SiC [Pmn2₁] | PBE | volume: 10.7 Å³ per atom [expt.: SiC (R3m): volume 10.33 Å³/atom (diffraction)]
CsPt₃Tl [Cmcm] | r2SCAN | volume: 28.6 Å³ per atom
SrPa2O6 [I4/mmm] | r2SCAN | volume: 13.7 Å³ per atom
Ba₅Rh₅Sn [P-6m2] | r2SCAN | volume: 29.1 Å³ per atom
BaIrF₆ [R-3] | r2SCAN | volume: 14.3 Å³ per atom [expt.: volume 14.38 Å³/atom (293 K, diffraction)]
Sc₃IrPt₂Sn₃ [P-62m] | r2SCAN | volume: 19.3 Å³ per atom
KMoP₂Se₇ [C2] | r2SCAN | volume: 29.1 Å³ per atom
cubic perovskite BaSnO₃ | r2SCAN | volume: 14.1 Å³ per atom [expt.: volume 13.87 Å³/atom (diffraction)]
Na₃Ca(SO₄)₂F [Fmm2] | PBEsol | volume: 13.2 Å³ per atom
La₂Ni₃Rh [R-3m] | r2SCAN | volume: 16.8 Å³ per atom
CsNa [F-43m] | PBE | volume: 116.6 Å³ per atom
Zr₃TiNi₂ [Fmm2] | PBE | volume: 17.6 Å³ per atom
BaAg(CN)₃ [P2₁/m] | r2SCAN | volume: 18.8 Å³ per atom
Cr₂VO₄(AsO₄) [Amm2] | r2SCAN | volume: 11.3 Å³ per atom
NaCrO2(SO4) [C2/m] | r2SCAN+U | volume: 12.5 Å³ per atom
NaRhTe₂ [R-3m] | r2SCAN | volume: 25.4 Å³ per atom
CrNi4Cu2Al [I4/mmm] | PBE | volume: 11.7 Å³ per atom
CuZnAsSe4 [I-4] | r2SCAN+rVV10 | volume: 22.6 Å³ per atom
LiBe(SO₄)F [P-1] | HSE06 | volume: 12.0 Å³ per atom
NiZrS₂ [P2/m] | r2SCAN+rVV10 | volume: 16.8 Å³ per atom
Bi₂TeO₆ [Cmce] | PBE | volume: 14.0 Å³ per atom
BaOs2O6 [Cmmm] | r2SCAN | volume: 13.9 Å³ per atom
Mg2Hf7Os3Rh6 [P-3m1] | PBE | volume: 17.0 Å³ per atom
Li₂ZnO₂ [C2] | HSE06 | volume: 9.7 Å³ per atom
KTaCl₆ [P312] | r2SCAN+rVV10 | volume: 30.1 Å³ per atom
Cu₂PdCl₄ [Cmce] | HSE06 | volume: 20.4 Å³ per atom
NiPb₃ [Cmce] | r2SCAN | volume: 24.5 Å³ per atom
Li₈GdAg [C2/m] | r2SCAN | volume: 21.3 Å³ per atom
CaFe2O4 [P21/m] | r2SCAN+U+rVV10 | volume: 12.1 Å³ per atom
Pt2SeBr2 [I-4m2] | r2SCAN+rVV10 | volume: 24.3 Å³ per atom
CsNO₂ [Amm2] | r2SCAN+rVV10 | volume: 19.6 Å³ per atom
Cs₄I₃Cl [Pmmm] | r2SCAN+rVV10 | volume: 43.9 Å³ per atom